Simulation summary

According to DFT-HSE06, strontium scandate (SrSc2O4) (Ama2) (remark: doubtful: two programs disagree under PBEsol) has an E_f of -3.32 eV atom⁻¹. According to HSE06+D3, C5H6N2S5 (P-1) has a calculated minimum direct energy gap of 1.942 eV. According to SevenNet-l3i5+D3(BJ) (machine-learned potential), AlGaPAs (Pmm2) (+2.25% biaxial strain in the (100) plane) has an energy difference ΔE with respect to the unstrained lattice of 9.596 meV per atom and a mean in-plane stress σ_∥ (positive = tensile) of 3.158 GPa. According to DFT-r2SCAN, Si3Ge4 (C2/m) (at 2 GPa) has an a of 12.95 Å, a length of lattice vector b of 3.905 Å, a c-axis lattice parameter of 11.70 Å, a ρ_calc of 4.230 g/cc, a mean NN distance of 2.373 Å and a shortest Si–X distance (X in the first shell) of 2.332 Å. According to DFT (LDA), Cr2MoC (Cmcm) (remark: doubtful: it includes the strain energy of another functional's geometry) has an E_f of -0.10 eV atom⁻¹. At the r2SCAN+D3(BJ) level, Sn2CuO3 (P4mm) (+0.75% uniaxial strain along [110]) shows a N(E) within ~0.4 eV of E_F of 0.246 states/eV per atom, an energy difference ΔE with respect to the unstrained lattice of 0.463 meV per atom and a uniaxial stress (tension positive) of 1.400 GPa. At the DFT-PBEsol level, LaFe (Cmcm) (remark: doubtful: it relaxed to a cell whose proportions differ from the given one's by over 8%) shows a softest optical mode frequency at q = 0 (negative if unstable) of 73.82 cm^-1. According to LAK, Ta2Se3 (P21/m) (-1.5% biaxial strain in the (001) plane) has a N(E) within ~0.2 eV of E_F of 0.377 states/eV per atom. According to DFT (LDA), Tl2SCl4Br2 (I4/mmm) has a softest optical mode frequency at q = 0 (negative if unstable) of 24.31 cm^-1. At the r2SCAN+rVV10 level, Ni12AlSb3 (P4/mmm) shows a N(E) within ~0.4 eV of E_F of 0.659 states/eV per atom. At the PET-OMat-S (machine-learned potential) level, InAu4Y (Cmmm) shows a softest optical mode frequency at q = 0 (negative if unstable) of -43.46 cm^-1. According to HSE06+D3, ZrSeS4 (P2/m) has a calculated band gap of 1.41 eV. At the DFT (LDA) level, a two-dimensional (2D) nanosheet of cupric chloride (CuCl2) (-2.4% uniaxial strain in its plane, at right angles to a shortest lattice vector) shows a magnetic moment per atom of 0.00 μB per atom. According to DFT-r2SCAN, ZrTiGe2O8 (I-4) (-1.2% biaxial strain in the (001) plane) has a calculated band gap of 3.15 eV. According to rSCAN, Cu2ZnSiS2Te2 (C2) has a calculated minimum direct energy gap of 1.090 eV. According to r2SCAN+D3(BJ)-ATM, C5H6N2O4 (P-1) (at 3 GPa) has an atomic volume of 8.1 A^3/atom. As measured, C5H6N2O4 (P-1) at ambient pressure has a volume of 9.88 Å³/atom (293 K, diffraction).